Computed values

Co3Si [Fm-3m] by r²SCAN → a-axis lattice constant 5.541 Å, D_calc 7.999 g/cm3, average nearest-neighbour interatomic distance 2.399 Å
Zn2STe [P-4m2], +1.6% uniaxial strain along [001] by r²SCAN → a-axis lattice constant 4.058 Å, cell length c 5.818 Å, D_calc 5.034 g/cm3, average nearest-neighbour interatomic distance 2.449 Å, shortest S–neighbor distance in the first coordination shell 2.398 Å, d_max from S to its first coordination shell 2.398 Å
chalcopyrite-type CuPN2 by r²SCAN → a-axis lattice constant 4.461 Å, cell length c 7.692 Å, D_calc 5.318 g/cm3, average nearest-neighbour interatomic distance 1.760 Å, shortest P–neighbor distance in the first coordination shell 1.648 Å, d_max from P to its first coordination shell 1.648 Å [observed: a = 4.503, c = 7.616 Å (powder X-ray diffraction)]
Nb3Se [Pm-3n, cubic] by PBEsol → a-axis lattice constant 5.097 Å, D_calc 8.969 g/cm3, average nearest-neighbour interatomic distance 2.624 Å